Sr2CoO2Cl2 (I4/mmm): calculated and measured properties

Lattice constant a: calculated: r²SCAN+rVV10 4.029 Å; r²SCAN 4.036 Å | experiment: 4.063 Å (powder X-ray diffraction)
Lattice constant c: calculated: r²SCAN+rVV10 15.09 Å; r²SCAN 15.26 Å | experiment: 15.125 Å (powder X-ray diffraction)